First-principles data

Compound & Symmetry & Method & V/N [Å³ per atom] & lab value \\
\hline
C49 TiSi2 & Cmcm & DFT (r2SCAN) & 14.2 & TiSi2 (Fddd): volume 14.14 Å³/atom (diffraction) \\
tetragonal barium peroxide & No. 139 & DFT (r2SCAN) & 16.6 & volume 16.33 Å³/atom (diffraction) \\
GaSiO3 & I41/a & DFT (r2SCAN) & 15.7 & - \\
rhombohedral TiTaC2 & No. 166 & DFT (r2SCAN) & 10.7 & - \\